First-principles data

## RbMnCl₃ (space group P4/mbm, No. 127)
r2SCAN results
remark: not the ground state
largest on-site spin moment: 4.556 Bohr magnetons
measured: RbMnCl3 (phase not stated): ordered moment = 4.2 μB (for Mn, 4.2 K, from (102) magnetic line, neutron diffraction)

## cubic BaZrO₃, substitutional Co impurity at the Zr site (Co_Zr), 1 in every 8 substituted
OFR2 results
remark: doubtful
calculated largest energy gap near the Fermi level: 1.268 eV
calculated E_LUMO − E_HOMO: 0.000 eV
measured: undoped BaZrO3 (Pm-3m): band gap = 4.93 eV (powder, diffuse reflectance)

## TiIr4Zn2Ga (space group P4/mmm), neutral Ti vacancy, 32-atom cell, from the pure elements
MACE-MPA-0 (machine-learned potential) results
defect formation enthalpy ΔH_f: 4.49 eV

## Ru4Al3B2 (space group P4/mmm), Ge substituting for Al (next to 2 Al, 4 B and 8 Ru), 1 in 12
r2SCAN results
unit-cell edge length a: 8.497 Å
cell length c: 2.928 Å
doped-site bond distance d_avg, averaged over the 14 nearest neighbours: 2.587 Å
relative change in volume per atom: 0.279 %